{"compound": "NbIrCo", "space_group": "P63/mmc, hexagonal", "system": "under uniaxial strain of +3.6% in the [11-20] direction, other dimensions fixed", "method": "r²SCAN", "mean nearest-neighbor separation [Å]": 2.529, "minimum first-shell distance around Co [Å]": 2.458, "d_max from Co to its first coordination shell [Å]": 2.853}
{"compound": "Rb2Li2TeSe", "space_group": "Imma, orthorhombic", "system": "under uniaxial strain of +2% in the [001] direction, other dimensions fixed", "method": "DD-r2SCANH+SOC", "calculated minimum direct energy gap [eV]": 3.824}
{"compound": "Cr3Si-type V3Ge", "method": "rev-vdW-DF2", "calculated VBM–CBM gap [eV]": 0.0, "experimental value": "band gap 0 eV (a metal, no gap)"}
{"compound": "Rh4ZnGe2", "space_group": "P4/mmm, tetragonal", "method": "GGA-PBEsol", "density of states within about 0.2 eV of the Fermi energy [states/eV per atom]": 0.322, "G_H [GPa]": 87.53, "VRH Young's modulus [GPa]": 230.7, "elastic stiffness coefficient c11 [GPa]": 329.9, "elastic stiffness coefficient c12 [GPa]": 150.0, "elastic stiffness coefficient c13 [GPa]": 146.2}
{"compound": "VGe", "space_group": "P213, cubic", "method": "r²SCAN", "density of states within about 0.2 eV of the Fermi energy [states/eV per atom]": 0.489}
{"compound": "AlInGaBAs4", "space_group": "Pm", "system": "at 1.5 GPa", "method": "HSE", "average volume per atom [Å³ per atom]": 21}
{"compound": "KGaSnS4", "space_group": "I-4, tetragonal", "system": "(001) in-plane biaxial strain of -0.75%", "method": "GGA-PBEsol", "E(ε) − E(0) [meV/atom]": 0.385, "average in-plane normal stress (+ tensile, − compressive) [GPa]": -0.295}
{"compound": "ZnBAlS4", "space_group": "I-4", "method": "GGA-PBEsol", "elastic stiffness coefficient c13 [GPa]": 58.15, "elastic stiffness coefficient c33 [GPa]": 91.49, "elastic stiffness coefficient c44 [GPa]": 51.38, "ν_H": 0.283, "polycrystalline longitudinal sound velocity [km/s]": 6.059, "transverse acoustic velocity v_T in polycrystalline form [km/s]": 3.334}
{"compound": "Ga2MoWO8F2", "space_group": "P-4m2, tetragonal", "system": "under uniaxial strain of +0.8% in the [100] direction", "method": "PET-OMat-S+D3(BJ) (machine-learned potential)", "minimum optical phonon frequency ω_min at the Γ point (imaginary modes negative) [cm^-1]": 45.02}
{"compound": "VO2(R)", "system": "(110) in-plane biaxial strain of -0.75%", "method": "r²SCAN", "net spin moment [μB/atom]": 0.3}
{"compound": "Cs2KRbCa4Sb4", "space_group": "I4mm, tetragonal", "system": "under uniaxial strain of -0.5% in the [100] direction", "method": "DFT-LDA", "average volume per atom [Å³ per atom]": 38}
{"compound": "cubic perovskite BaSiO3", "method": "DFT-LDA", "ε_s": 57, "experimental value": "BaSiO3 (P212121): static permittivity 11.1 (polycrystal, 92.4% dense, Hakki-Coleman resonator)"}
{"compound": "TaNbV3", "space_group": "Cm, monoclinic", "system": "at 12 GPa", "method": "HSE", "average volume per atom [Å³ per atom]": 14}
{"compound": "WIr2Ni", "space_group": "P4/mmm, tetragonal", "method": "r²SCAN", "remark": "without LO-TO splitting", "highest optical phonon frequency at Γ [cm^-1]": 202}
{"compound": "NiAu2Zn", "space_group": "Pmmm, orthorhombic", "method": "GGA-PBEsol", "density of states within about 0.2 eV of the Fermi energy [states/eV per atom]": 0.487, "⟨v_F⟩ [10⁵ m/s]": 6.018}
{"compound": "Cu2ZnSiS4", "space_group": "Pmn21", "system": "at 10 GPa", "method": "r²SCAN", "remark": "without LO-TO splitting", "highest optical phonon frequency at Γ [cm^-1]": 572}